DFT results

Task: estimate the DFT-r2SCAN result for triclinic AuO<sub>6</sub>Sc<sub>3</sub> [P-1, #2].
Answer: unit-cell parameter a 3.272 Å, lattice parameter b 5.285 Å, lattice parameter c 6.784 Å, crystallographic density D<sub>x</sub> 6.198 g/cc, mean nearest-neighbour distance 2.029 Å and average nearest-neighbor distance around Sc (CN = 6) 2.148 Å

Q: What does DFT-r2SCAN give for hexagonal scandium monoantimonide [P6<sub>3</sub>/mmc, #194]?
A: The unit-cell parameter a is 4.156 Å, the lattice parameter c is 6.947 Å, the crystallographic density D<sub>x</sub> is 5.329 g/cc, the mean nearest-neighbour distance is 2.962 Å, the d<sub>min</sub>(Sc–first shell) is 2.962 Å and the d<sub>max</sub> from Sc to its first coordination shell is 2.962 Å.

Q: What does DFT-r2SCAN give for AuInS2 [R-3m] (+1% uniaxial strain along [0001])?
A: The unit-cell parameter a is 3.866 Å, the lattice parameter c is 22.12 Å, the crystallographic density D<sub>x</sub> is 6.538 g/cc, the mean nearest-neighbour distance is 2.378 Å, the d<sub>min</sub>(In–first shell) is 2.631 Å and the d<sub>max</sub> from In to its first coordination shell is 2.631 Å.

Q: What does DFT-r2SCAN give for scheelite-type strontium molybdate(VI) (+1.5% biaxial strain parallel to (001))?
A: The unit-cell parameter a is 5.493 Å, the lattice parameter c is 11.84 Å, the crystallographic density D<sub>x</sub> is 4.605 g/cc, the mean nearest-neighbour distance is 1.910 Å, the d<sub>min</sub>(Sr–first shell) is 2.577 Å and the d<sub>max</sub> from Sr to its first coordination shell is 2.661 Å.
When unstrained SrMoO4 (I41/a) is measured, a = 5.383 Å (powder X-ray diffraction) and the density is 4.662 g/cm³ (298 K).

Task: estimate the DFT-HSE06 result for monoclinic Al<sub>3</sub>GaP<sub>3</sub>Sb [Cm, #8].
Answer: unit-cell parameter a 14.80 Å, lattice parameter b 3.984 Å, lattice parameter c 6.893 Å, crystallographic density D<sub>x</sub> 3.371 g/cc, mean nearest-neighbour distance 2.408 Å and lattice angle β of the conventional cell 117.7 deg

Task: estimate the DFT-PBEsol result for monoclinic Ca<sub>5</sub>NbO<sub>6</sub> [C2/m, #12].
Answer: unit-cell parameter a 5.724 Å, lattice parameter b 9.901 Å, lattice parameter c 5.720 Å, crystallographic density D<sub>x</sub> 4.232 g/cc, mean nearest-neighbour distance 2.272 Å and lattice angle β of the conventional cell 109.5 deg

Q: What does DFT-HSE06 give for ferruccite (sodium fluoborate)?
A: The unit-cell parameter a is 6.883 Å, the lattice parameter b is 6.250 Å, the lattice parameter c is 6.865 Å, the crystallographic density D<sub>x</sub> is 2.469 g/cc and the mean nearest-neighbour distance is 1.552 Å.
Measurements on NaBF4 (Cmcm) find a = 6.842, b = 6.272, c = 6.795 Å (293 K, synchrotron powder XRD, on the paper's own axes) and a density of 2.47 g/cm³ (293.15 K).

Task: estimate the DFT-r2SCAN result for delafossite CuAlO2 [R-3m] (+2% uniaxial strain along [0001]).
Answer: unit-cell parameter a 2.832 Å, lattice parameter c 17.31 Å, crystallographic density D<sub>x</sub> 5.077 g/cc, mean nearest-neighbour distance 1.903 Å, d<sub>min</sub>(Cu–first shell) 1.901 Å and d<sub>max</sub> from Cu to its first coordination shell 1.901 Å
In the lab, unstrained CuAlO2 (delafossite, R-3m) shows a = 2.86 Å (X-ray diffraction). In the lab, unstrained CuAlO2 (rhombohedral, R-3m) shows a density of 5.104 g/cm³ (X-ray).

Task: estimate the DFT-r2SCAN result for monoclinic CsFrIn<sub>2</sub>S<sub>4</sub> [C2, #5] (remark: doubtful: two programs disagree under PBEsol).
Answer: unit-cell parameter a 8.116 Å

Q: What does DFT-r2SCAN give for tetragonal Al<sub>5</sub>AsSb<sub>4</sub> [I-4, #82] (under an applied pressure of 0.5 GPa)?
A: The unit-cell parameter a is 9.584 Å, the lattice parameter c is 6.064 Å, the crystallographic density D<sub>x</sub> is 4.155 g/cc, the mean nearest-neighbour distance is 2.569 Å, the d<sub>min</sub>(Sb–first shell) is 2.657 Å and the d<sub>max</sub> from Sb to its first coordination shell is 2.671 Å.

Q: What does DFT-r2SCAN give for hexagonal AlC<sub>2</sub>Hf<sub>4</sub>Te [P-6m2, #187]?
A: The unit-cell parameter a is 3.389 Å, the lattice parameter c is 13.72 Å, the crystallographic density D<sub>x</sub> is 10.87 g/cc and the mean nearest-neighbour distance is 2.463 Å.

Q: What does DFT-r2SCAN give for monoclinic NbO<sub>7</sub>Sn<sub>2</sub>Ta [Cm, #8] (uniaxial strain ε = +3% along [001])?
A: The unit-cell parameter a is 8.057 Å, the lattice parameter b is 6.946 Å, the lattice parameter c is 5.644 Å, the crystallographic density D<sub>x</sub> is 6.572 g/cc, the mean nearest-neighbour distance is 1.941 Å and the d<sub>min</sub>(Sn–first shell) is 2.170 Å.

Task: estimate the DFT-HSE06 result for rhombohedral AlAsSeZn [R3m, #160].
Answer: unit-cell parameter a 4.022 Å, lattice parameter c 19.71 Å, crystallographic density D<sub>x</sub> 4.443 g/cc, mean nearest-neighbour distance 2.442 Å and average nearest-neighbor distance around As (CN = 4) 2.446 Å

Task: estimate the DFT-r2SCAN result for hcp ruthenium metal [P6<sub>3</sub>/mmc, #194] (uniaxial strain ε = +1.5% along [11-20]).
Answer: unit-cell parameter a 2.704 Å, lattice parameter c 4.254 Å, crystallographic density D<sub>x</sub> 12.34 g/cc, mean nearest-neighbour distance 2.638 Å, d<sub>min</sub>(Ru–first shell) 2.638 Å and d<sub>max</sub> from Ru to its first coordination shell 2.742 Å
Experimentally, unstrained Ru (P63/mmc) has a = 2.71 Å (surface lattice constant of (0001)). Experimentally, unstrained Ru (hcp, P63/mmc) has a density of 12.1 g/cm³ (298 K).

Q: What does DFT-r2SCAN give for marcasite-type iron diselenide [Pnnm, #58] (under an applied pressure of 8 GPa)?
A: The unit-cell parameter a is 4.692 Å, the lattice parameter b is 5.660 Å, the lattice parameter c is 3.514 Å, the crystallographic density D<sub>x</sub> is 7.608 g/cc, the mean nearest-neighbour distance is 2.315 Å and the d<sub>min</sub>(Fe–first shell) is 2.315 Å.
When FeSe2 (Pnnm) is measured, a = 4.804, b = 5.784, c = 3.586 Å (diffraction, on the paper's own axes). When FeSe2 (ferroselite, Pnnm) at ambient pressure is measured, the density is 7.2 g/cm³ (directly measured, natural mineral).

Task: estimate the DFT-HSE06 result for rhombohedral nickel metasilicate [R-3, #148] (uniaxial strain ε = -1.5% along [0001]).
Answer: unit-cell parameter a 4.716 Å, lattice parameter c 13.42 Å, crystallographic density D<sub>x</sub> 5.195 g/cc, mean nearest-neighbour distance 1.805 Å, d<sub>min</sub>(Si–first shell) 1.757 Å and d<sub>max</sub> from Si to its first coordination shell 1.816 Å

Q: What does DFT-HSE06 give for AgCuIn2Te4 [I-4] (at 4 GPa)?
A: The unit-cell parameter a is 6.210 Å, the lattice parameter c is 12.43 Å, the crystallographic density D<sub>x</sub> is 6.315 g/cc, the mean nearest-neighbour distance is 2.617 Å, the d<sub>min</sub>(Te–first shell) is 2.542 Å and the d<sub>max</sub> from Te to its first coordination shell is 2.762 Å.

Task: estimate the DFT-PBEsol result for orthorhombic CGe<sub>3</sub>Si<sub>2</sub>Sn<sub>2</sub> [Pmm2, #25].
Answer: unit-cell parameter a 3.829 Å, lattice parameter b 3.945 Å, lattice parameter c 11.22 Å, crystallographic density D<sub>x</sub> 5.128 g/cc and mean nearest-neighbour distance 2.322 Å

Q: What does DFT-r2SCAN give for orthorhombic Hf<sub>2</sub>N<sub>3</sub>Ti [Immm, #71]?
A: The unit-cell parameter a is 3.150 Å, the lattice parameter b is 4.444 Å, the lattice parameter c is 9.424 Å, the crystallographic density D<sub>x</sub> is 11.25 g/cc and the mean nearest-neighbour distance is 2.211 Å.

Q: What does DFT-HSE06 give for rhombohedral CaHfN<sub>2</sub> [R-3m, #166]?
A: The unit-cell parameter a is 3.279 Å, the lattice parameter c is 16.75 Å, the crystallographic density D<sub>x</sub> is 7.878 g/cc, the mean nearest-neighbour distance is 2.296 Å and the average nearest-neighbor distance around Hf (CN = 6) is 2.235 Å.

Task: estimate the DFT-r2SCAN result for tetragonal MnRh<sub>2</sub>Sc [P4/mmm, #123].
Answer: unit-cell parameter a 4.386 Å, lattice parameter c 3.155 Å, crystallographic density D<sub>x</sub> 8.365 g/cc, mean nearest-neighbour distance 2.701 Å and average nearest-neighbor distance around Rh (CN = 8) 2.701 Å

Task: estimate the r2SCAN+D3(BJ) result for tetragonal Au<sub>2</sub>BrI [P-42<sub>1</sub>m, #113] (under an applied pressure of 2 GPa).
Answer: unit-cell parameter a 4.140 Å, lattice parameter c 12.87 Å, crystallographic density D<sub>x</sub> 9.046 g/cc, mean nearest-neighbour distance 2.517 Å, d<sub>min</sub>(Au–first shell) 2.485 Å and d<sub>max</sub> from Au to its first coordination shell 2.612 Å

Task: estimate the DFT-HSE06 result for Al4SiC4 [P63mc] (+3% uniaxial strain along [1-100]).
Answer: unit-cell parameter a 3.338 Å, lattice parameter c 21.60 Å, crystallographic density D<sub>x</sub> 2.991 g/cc, mean nearest-neighbour distance 1.937 Å, d<sub>min</sub>(Al–first shell) 1.907 Å and d<sub>max</sub> from Al to its first coordination shell 2.216 Å
When unstrained Al4SiC4 (hexagonal, P63mc) is measured, the density is 3.03 g/cm³. When unstrained Al4SiC4 (8H, P63mc) is measured, a = 3.277, c = 21.676 Å (X-ray diffraction).

Q: What does DFT-r2SCAN give for MnGa4 [Im-3m]?
A: The unit-cell parameter a is 5.572 Å, the crystallographic density D<sub>x</sub> is 6.409 g/cc, the mean nearest-neighbour distance is 2.413 Å, the d<sub>min</sub>(Ga–first shell) is 2.413 Å and the d<sub>max</sub> from Ga to its first coordination shell is 2.413 Å.
In the lab, MnGa4 (Im-3m) shows a = 5.596 Å (cubic PtHg4 type, 300 K, powder X-ray diffraction).